Simulation summary

monoclinic Y2IrNi(100) [P2_1/m] (d_slab = 5.2 Å) was studied in DFT-LDA, where its calculated VBM–CBM gap equals 0.0 eV. monoclinic Sr2Ga2Al(010) [C2/m] (d_slab = 6.9 Å) was studied in hybrid DFT (HSE06) (remark: doubtful: it includes the strain energy of another functional's geometry), where its surface energy γ equals 0.8 J m⁻². YZr4O9 [P1] was studied in DFT (r2SCAN), where its density of states N(E) averaged over approximately EF ± 0.4 eV equals 0.298 states/eV per atom. Within DFT (PBEsol), a neutral vacancy on the As sublattice in monoclinic ordered NbAs0.25P0.75 [Pc] (32-atom cell, chemical potentials of the pure elements) is found to have a ΔEf of 3.8 eV. Within DFT (r2SCAN), a (100) film of SrIr2Si2 (approximately 8 Å thick, indexed in the ordered unit cell, with Co on the outermost Ir sites) is found to have a vacuum work function of 3.7 eV. Mn2Al3Ga3 [C222] was studied in hybrid DFT (HSE06), where its density of states N(E) averaged over approximately EF ± 0.4 eV equals 0.355 states/eV per atom, its spin polarisation in the vicinity of the Fermi level equals -14.91 % and its maximum local spin moment equals 4.093 Bohr magnetons. Within hybrid DFT (HSE06), the (010) surface of WRh5 [Amm2] (6.8 Å film) (remark: doubtful: it includes the strain energy of another functional's geometry) is found to have a surface energy γ of 2.8 J m⁻². Within AM05, monoclinic Ti4Ge2SnPb [P2/m] is found to have a calculated VBM–CBM gap of 0.0 eV. Zn-site As in stannite Cu2ZnSiTe4 (on 1 of 4 sublattice sites) was studied in r2SCAN+rVV10 (remark: doubtful), where its total spin moment ms of the cell equals 0.111 Bohr magnetons and its maximum local spin moment equals 0.039 Bohr magnetons. Within PET-MAD-S 1.6 (machine-learned potential), alpha-Mg2C3(001) (d_slab = 7.4 Å) is found to have a surface energy γ of 1.1 J m⁻². Within MACE-MPA-0 (machine-learned potential), C-site Cl (site 4 of 4) in trigonal ordered Ta1.75Nb0.25C [P3m1] (on 1 of 16 sublattice sites) is found to have an energy of substitution of 3.7 eV. In the lab, La2SiO5 (P21/c) shows an optical gap of 4.94 eV (undoped, indirect Tauc plot, diffuse reflectance). monoclinic La2SiO5 was studied in DSH, where its calculated width of the largest electronic gap close to EF equals 7.669 eV and its calculated E_gap (HOMO-LUMO) equals 7.669 eV. A neutral vacancy on the Y sublattice (site 1 of 4) in monoclinic Y6ScAlN8 [P2/m] (calculated in a cell of 32 atoms) was studied in r2SCAN+D3(BJ)-ATM (remark: doubtful: the moment doesn't fit the electron count, so bands are partly filled on this k-mesh), where its total spin moment ms of the cell equals 2.001 Bohr magnetons and its maximum local spin moment equals 0.366 Bohr magnetons. Within PET-OMat-S (machine-learned potential), Ta-site Se in 1T-TaS2 (on 1 of 9 sublattice sites) (remark: doubtful: it includes the strain energy of another functional's geometry) is found to have an energy of substitution of 4.2 eV. Within optB88-vdW, Se-site As (site 7 of 8) in triclinic Ta2WMoSe8 [P1] (on 1 of 16 sublattice sites) (remark: doubtful: the cells may differ in a second way, such as a distortion that only some of them made, so their differences needn't come from the stated change) is found to have a density of states N(E) averaged over approximately EF ± 0.4 eV of 0.516 states/eV per atom. Within HISS, a (001) film of Fe4Al3 (~10 Å slab cut parallel to {100} of the cubic parent structure, with Si occupying the outermost Al sites) is found to have a calculated VBM–CBM gap of 0.0 eV. When ZrS3 (P21/m) is measured, the hole mass is 0.49 m_e (along a, nano-ARPES). monoclinic ZrS3 [P2_1/m] was studied in rev-vdW-DF2, where its hole eff. mass (directional harmonic avg.) equals 0.680 m_0, its G_Hill equals 24.69 GPa, its E_VRH equals 61.87 GPa and its Poisson's ratio (Voigt–Reuss–Hill average) equals 0.253. Within DFT (r2SCAN), S-site As in monoclinic NaLiH2S2 [C2] (on 1 of 8 sublattice sites) (remark: doubtful: the result may have an error that comes from the set-up or the analysis) is found to have a maximum local spin moment of 0.101 Bohr magnetons. Within DFT (r2SCAN), In-site Ge in tetragonal MgLaZn2In [I-4m2] (on 1 of 5 sublattice sites) is found to have a density of states N(E) averaged over approximately EF ± 0.4 eV of 0.454 states/eV per atom. Within hybrid DFT (HSE06), tetragonal Fe6PtPdNi2(110) [P4mm] (d_slab = 5.6 Å) is found to have a density of states N(E) averaged over approximately EF ± 0.2 eV of 0.342 states/eV per atom and a maximum local spin moment of 3.523 Bohr magnetons. Within hybrid DFT (HSE06), a (001) film of MgTaGe (approximately 14 Å thick, indexed in the ordered unit cell, with Cd on the outermost Mg sites) is found to have a calculated VBM–CBM gap of 0.0 eV. A (0001) film of Mg4IrCu2 (approximately 14 Å thick, indexed in the ordered unit cell, with In on the outermost Mg sites) was studied in WC, where its calculated VBM–CBM gap equals 0.0 eV. monoclinic Ru2Rh3Pt4 [C2/m] was studied in optB88-vdW, where its density of states N(E) averaged over approximately EF ± 0.2 eV equals 1.275 states/eV per atom. Within hybrid DFT (HSE06), tetragonal V8Cr(101) [I4/mmm] (d_slab = 5.6 Å) (remark: doubtful: it includes the strain energy of another functional's geometry) is found to have a surface energy γ of 2.9 J m⁻². Within optB88-vdW, orthorhombic Hf2Pd2Au(110) [Cmcm] (d_slab = 9.3 Å) is found to have a density of states N(E) averaged over approximately EF ± 0.2 eV of 0.707 states/eV per atom. Within r2SCAN+D3(BJ), rhombohedral Ca2LaZn2Ga2(11-20) [R-3m] (d_slab = 4.4 Å) is found to have a density of states N(E) averaged over approximately EF ± 0.2 eV of 0.698 states/eV per atom. Within hybrid DFT (HSE06), monoclinic CsRb2LaF6(010) [C2/m] (d_slab = 10.5 Å) is found to have a surface energy γ of 0.2 J m⁻². A sheet of TaTe2 [R3m] (1 layer) was studied in r2SCAN+D3(BJ), where its density of states N(E) averaged over approximately EF ± 0.2 eV equals 0.885 states/eV per atom. In the lab, undoped ZnSnO3 (R3c) shows a band gap of 3.4 eV. Within hybrid DFT (HSE06), Zn-site Ru in LN-type ZnSnO3 (on 1 of 8 sublattice sites) is found to have a calculated width of the largest electronic gap close to EF of 2.617 eV, a calculated E_gap (HOMO-LUMO) of 0.530 eV, a total spin moment ms of the cell of 0.000 Bohr magnetons and a maximum local spin moment of 0.000 Bohr magnetons. Sb-site Cd in tetragonal LaSn2Sb [P4/mmm] (on 1 of 8 sublattice sites) was studied in DFT (r2SCAN), where its energy of substitution equals 0.2 eV. Within DFT (r2SCAN), orthorhombic CaAg2GeS4(100) [I222] (d_slab = 6.8 Å) is found to have a calculated lowest direct bandgap of 1.749 eV. Within hybrid DFT (HSE06), the (100) surface of Hf4NbC5 [I4/m] (14.5 Å film) is found to have a density of states N(E) averaged over approximately EF ± 0.2 eV of 0.149 states/eV per atom.